AM05 predicts that Sc6Zr3SO2 [C2/m] (+2.25% shear strain between [001] and [010]) has a near-Fermi-level density of states (DOS, window half-width ≈ 0.4 eV) of 0.969 states/eV per atom.

GGA-PBEsol predicts that tetragonal Ru2Co3PtAl6 [P4/mmm] has a transverse acoustic velocity vT in polycrystalline form of 3.524 km s⁻¹ and a Debye temperature from elastic wave velocities of 504.4 K.

HSE06 hybrid DFT gives monoclinic K3AsP2 [C2/c] (+1.6% uniaxial strain parallel to [100]) (remark: doubtful) a hole eff. mass (directional harmonic avg.) of 2.361 mₑ.

optPBE-vdW gives alpha-HgS (under 0.5 GPa pressure) a volume of 25.6 A^3/atom. As measured, HgS (P3221) at ambient pressure has a volume of 23.55 Å³/atom (diffraction).

r2SCAN meta-GGA predicts that triclinic AgAu5In4Sb4 [P-1] (under biaxial strain of +1% in the (100) plane) has a largest In–ligand distance in the first coordination shell of 2.928 Å and an out-of-plane strain normal to (100) of -1.017 %.

MACE-MPA-0 (machine-learned potential) predicts that monoclinic Zr4Co4AlGa [C2/m] has a formation energy per atom of -0.48 eV atom⁻¹.

PET-MAD-S 1.6 (machine-learned potential) predicts that tetragonal Pb5CdSe3S3 [P4/mmm] has a Voigt–Reuss–Hill shear modulus of 23.70 GPa, a Young's modulus E in the Hill approximation of 61.61 GPa, an elastic constant C11 of 85.42 GPa, an elastic constant C12 of 50.91 GPa, an elastic constant C13 of 18.72 GPa and an elastic constant C33 of 114.8 GPa.

r2SCANh gives orthorhombic PbCO3 [Pmmn] a calculated direct band gap of 5.068 eV and a median of the optical transition energies of 8.569 eV. Experimentally, PbCO3 (Pnma) has a band gap of 4.4 eV.

GGA-PBEsol gives triclinic La4Ga3FeO12 [P-1] a Voigt–Reuss–Hill shear modulus of 79.45 GPa, a Young's modulus E in the Hill approximation of 206.6 GPa, a largest atomic spin magnetic moment of 3.853 μB, a Voigt-Reuss-Hill Poisson ratio ν_VRH of 0.300, an aggregate compressional wave velocity VP of 6.254 km s⁻¹ and a transverse acoustic velocity vT in polycrystalline form of 3.343 km s⁻¹.

GGA-PBEsol gives Sc3FeGa3Ge2 [P-62m] (+2% biaxial strain in the (10-10) plane) a volume of 17.0 A^3/atom.

HSE06+D3 gives C4H6N2S2Ge [Pmmn] a calculated band gap of 4.65 eV.

r2SCAN meta-GGA predicts that tetragonal Lu5Se4P [I4/mmm] has a formation energy per atom of -1.83 eV atom⁻¹.

HSE06 hybrid DFT predicts that rhombohedral Sc2InGaO6 [R3] (+1.5% uniaxial deformation along [11-20], cell otherwise fixed) has a calculated direct band gap of 4.758 eV.

MACE-MPA-0 (machine-learned potential) predicts that tetragonal LaAgAuGa2 [P4/nmm] has an elastic constant C44 of 26.22 GPa, a Voigt-Reuss-Hill Poisson ratio ν_VRH of 0.368, an aggregate compressional wave velocity VP of 3.485 km s⁻¹, a transverse acoustic velocity vT in polycrystalline form of 1.590 km s⁻¹ and a Debye temperature from elastic wave velocities of 191.2 K.

PET-OMat-S+D3(BJ) (machine-learned potential) gives orthorhombic NaAcPb2S4 [Cmme] a Voigt–Reuss–Hill shear modulus of 26.65 GPa, a Young's modulus E in the Hill approximation of 68.50 GPa, a maximum zone-centre vibrational frequency of the computational cell of 295.4 1/cm, a relative energy E_rel (reference: I4/mmm ordering) of 20.72 meV atom⁻¹, a Voigt-Reuss-Hill Poisson ratio ν_VRH of 0.285 and an aggregate compressional wave velocity VP of 3.739 km s⁻¹.

r2SCAN+D3(BJ) predicts that orthorhombic C2H6IBi [Pbca] has a volume of 15.0 A^3/atom.

PET-OMAD-S (machine-learned potential) gives rhombohedral Mo2ZnC [R-3m] a volume of 13.0 A^3/atom.

r2SCAN+rVV10 predicts that C3H5ClN2O [P21/c] has a hole eff. mass (directional harmonic avg.) of 3.523 mₑ.

optB88-vdW predicts that monoclinic C16H6S6 [C2/c] (under 1.5 GPa pressure) has a hole eff. mass (directional harmonic avg.) of 1.107 mₑ.

GGA-PBEsol predicts that orthorhombic MgZnS2 [Pmc21] (-3.6% uniaxial strain parallel to [010]) has a volume of 20.6 A^3/atom.

r2SCAN meta-GGA predicts that monoclinic HfNb2MoC4 [C2/m] (-1.5% uniaxial strain parallel to [001]) has a near-Fermi-level density of states (DOS, window half-width ≈ 0.2 eV) of 0.410 states/eV per atom, a ΔE vs. the undeformed cell of 3.394 meV atom⁻¹ and an axial stress under uniaxial loading (tensile positive) of -6.450 GPa.

r2SCAN meta-GGA gives cubic WAlF6 [Fm-3m] a near-Fermi-level density of states (DOS, window half-width ≈ 0.2 eV) of 1.808 states/eV per atom.

PET-OMat-S+D3(BJ) (machine-learned potential) predicts that Cd8SeTe7 [Pmm2] has a softest optical mode frequency at q = 0 (negative if unstable) of 20.37 1/cm.

r2SCAN meta-GGA gives SrGaF5 [Immm] a formation energy per atom of -3.47 eV atom⁻¹.